Computed values

formula; space group; system; experiment; method; remark; result
RbCuWO4; I-4, tetragonal; (001) plane strained biaxially by +1.5%; -; HSE06; -; volume per atom 20.0 Å³ per atom
SrPb4Se4S; Immm, orthorhombic; (100) plane strained biaxially by -2%; -; r2SCAN; -; computed band gap 1.01 eV
Co2Pt2PdNi; P4mm; -1.5% biaxial strain in the (001) plane; -; MACE-MPA-0 (machine-learned potential); -; volume per atom 13.3 Å³ per atom
Pb2AlTaO6; Fm-3m, cubic; -; -; WC; -; volume per atom 12.0 Å³ per atom
CaPAsO6; P312, trigonal; -; -; HSE06; -; computed band gap 6.50 eV
Ca5In4Al; P4/mmm; -; -; HSE06; -; electronic DOS in a window of about ±0.2 eV centered on the Fermi energy 0.373 states/eV per atom
PbSnTe2; P4/mmm, tetragonal; -; Pb0.50Sn0.50Te (alloy, NaCl structure, Fm-3m): Debye temperature = 181.7 K (from elastic constants, from room-temperature elastic constants); PET-OMat-S (machine-learned potential); -; "elastic constant C44 9.78 GPa; isotropic Poisson ratio (VRH) 0.282; polycrystalline longitudinal elastic wave velocity vl 2.994 km/s; transverse wave speed cT in a polycrystalline solid 1.649 km/s; Debye characteristic temperature from elastic data 168.5 K"
ordered Hf1.5Ti0.5BiAs; P-3m1, trigonal; ordering with P-3m1 symmetry, 0% of pairs unlike; -; HSE06; doubtful: it includes the strain energy of another functional's geometry; E_f -0.73 eV per atom
ordered ScTe0.75Se0.25; Cmmm, orthorhombic; ε_[100] = -1.2%, uniaxial; -; PBEsol; -; "electronic DOS in a window of about ±0.2 eV centered on the Fermi energy 0.600 states/eV per atom; E_strain 0.694 meV per atom; uniaxial tensile stress (negative in compression) -0.773 GPa"
Ag2InGaS4; I-42m; -; -; r2SCAN; -; "elastic constant C33 87.25 GPa; elastic constant C44 22.65 GPa; isotropic Poisson ratio (VRH) 0.370; polycrystalline longitudinal elastic wave velocity vl 4.311 km/s; transverse wave speed cT in a polycrystalline solid 1.956 km/s; Debye characteristic temperature from elastic data 231.2 K"
Ca2Au4AgSn3; P-4m2, tetragonal; -; -; r2SCAN; -; electronic DOS in a window of about ±0.2 eV centered on the Fermi energy 0.394 states/eV per atom
Mg4Ge3Se5Te2; R3m, rhombohedral; (0001) plane strained biaxially by -1%; -; PBEsol; -; volume per atom 22.1 Å³ per atom
C9H5N; P-1, triclinic; (001) plane strained biaxially by -1.5%; unstrained C9H5N (P-1): volume = 11.57 Å³/atom (173 K, diffraction); PET-OMAD-S+D3(BJ) (machine-learned potential); -; volume per atom 10.2 Å³ per atom
ScPt6Zn; P4/mmm, tetragonal; -; -; HSEsol; -; volume per atom 14.8 Å³ per atom
Hf2B3C; Imm2, orthorhombic; -; -; r2SCAN; -; volume per atom 9.6 Å³ per atom
CHN5O3; Cc, monoclinic; -; -; MACE-MPA-0 (machine-learned potential); doubtful: it includes the strain energy of another functional's geometry; E_f 0.01 eV per atom
Si3As4; P-43m, cubic; -; -; LDA; -; computed band gap 0.37 eV
MoO3; Cmcm, orthorhombic; ε_[010] = +0.5%, uniaxial; MoO3 (orthorhombic alpha-MoO3, Pnma): smallest direct gap = 3.2 eV (nanostructure, diffuse reflectance spectroscopy); HSE06; -; computed smallest direct gap 1.923 eV
TaWCo4; P-3m1, trigonal; -; -; HSE06; -; electronic DOS in a window of about ±0.4 eV centered on the Fermi energy 0.764 states/eV per atom
Ni3Ag6InSb; Cm, monoclinic; -; -; PBEsol+DMFT; -; "largest long-lived d-shell local moment in the paramagnetic state 0.250 Bohr magnetons; largest instantaneous d-shell magnetic moment 0.977 Bohr magnetons; mass enhancement m*/m 1.630"
ordered SrSe0.4S0.4Te0.2; Immm, orthorhombic; -; -; LDA; -; mh* (harmonic average over directions) 0.418 m_0
Au2ZnGa3; Pn-3m, cubic; -; -; MACE-MPA-0 (machine-learned potential); -; compression modulus 71 GPa
Co4Rh; I4/m, tetragonal; under 4 GPa pressure; -; PBEsol; -; magnetization M 1.46 Bohr magnetons per atom
Lu2CrAlO6; P4/mmm, tetragonal; -; -; r2SCAN; not the ground state; "mh* (harmonic average over directions) 1.526 m_0; G_VRH 125.9 GPa; isotropic Young's modulus in the Voigt–Reuss–Hill (VRH) scheme 317.6 GPa; elastic constant C11 387.1 GPa; elastic constant C12 173.5 GPa; elastic constant C13 105.0 GPa"